Task: estimate the GGA-PBE result for tetragonal Nb5Co4P4 (space group I4/m).
Answer: magnetization M 0.00 μB/atom

Task: estimate the PBE+D3(BJ) result for monoclinic H4MgZnO4 (space group C2/m) (uniaxial strain ∥ [010]: +1.5%, transverse dimensions constant).
Answer: lowest optical-branch frequency at the BZ center (negative for an imaginary mode) 141.5 cm^-1

As measured, LaScO3 (Pnma) has a volume of 13.31 Å³/atom (diffraction).
Q: What does GGA-PBEsol give for cubic perovskite LaScO3?
A: The V/N is 13.0 Å3/atom.

Experiment gives unstrained TaVO5 (Pnma) a volume of 16.19 Å³/atom (diffraction).
Q: What does PET-OMAD-S+D3(BJ) (machine-learned potential) give for TaVO5 (space group Pmn21) (+0.8% biaxial strain in the (010) plane)?
A: The V/N is 12.8 Å3/atom.

Task: estimate the GGA-PBE result for NiHI (space group P63/mmc) (on the lattice of VHI) (remark: doubtful).
Answer: average DOS within approximately ±0.2 eV of the Fermi level 0.746 states/eV per atom

Q: What does r²SCAN give for trigonal CdHgZnSe3 (space group P3m1)?
A: The compression modulus is 54 GPa.

Q: What does r²SCAN give for monoclinic CdSnSi2O7 (space group C2)?
A: The hole conductivity effective mass (directional harmonic mean) is 1.752 mₑ.

Task: estimate the PBE+D3 result for rock-salt SrS (space group Fm-3m) ((110)-plane biaxial strain: +3.6%).
Answer: elastic strain energy 21.20 meV atom⁻¹ and direction-averaged in-plane stress σip (positive for tension) 3.255 GPa

Task: estimate the LDA result for Cr2SeTe (space group Pmn21).
Answer: magnetization M 0.00 μB/atom

Task: estimate the MACE-MPA-0 (machine-learned potential) result for monoclinic BaWP2O8 (space group C2/m).
Answer: compression modulus 55 GPa

When AgNiO2 (R-3m) is measured, the volume is 11.45 Å³/atom (diffraction).
Task: estimate the GGA-PBE result for 2H-AgNiO2 (space group P6_3/mmc).
Answer: V/N 11.7 Å3/atom

Task: estimate the BLYP result for W2Ti2Si3Ge (space group Pmm2).
Answer: heat of formation -0.05 eV per atom